{"compound": "RbLiMgTe2", "space_group": "I-4m2", "method": "SCAN", "cell volume per atom [Å³ per atom]": 32}
{"compound": "rubidium silver thorium oxide Rb2Ag2ThO4", "space_group": "C2/m, #12", "method": "SevenNet-l3i5 (machine-learned potential)", "cell volume per atom [Å³ per atom]": 20}
{"compound": "NaClF", "space_group": "I4/mmm", "method": "HSE06", "cell volume per atom [Å³ per atom]": 18}
{"compound": "SO2", "space_group": "P212121", "system": "at 8 GPa", "experiment": "SO2 (Aea2) at ambient pressure: volume = 18.45 Å³/atom (143 K, diffraction)", "method": "vdW-DF-C09", "cell volume per atom [Å³ per atom]": 12}
{"compound": "MgHg2ZnTe4", "space_group": "R3m", "method": "MACE-MPA-0 (machine-learned potential)", "cell volume per atom [Å³ per atom]": 35}
{"compound": "intermetallic HfTiPd2W2", "space_group": "Imm2, #44", "system": "+0.75% uniaxial strain parallel to [010]", "method": "PBEsol", "cell volume per atom [Å³ per atom]": 17}
{"compound": "Rb4SSe", "space_group": "R-3m", "method": "r2SCAN", "cell volume per atom [Å³ per atom]": 41}
{"compound": "barium zirconium sulfide BaZrS3", "space_group": "R-3c, #167", "method": "r²SCAN+D3(BJ)-ATM", "cell volume per atom [Å³ per atom]": 25}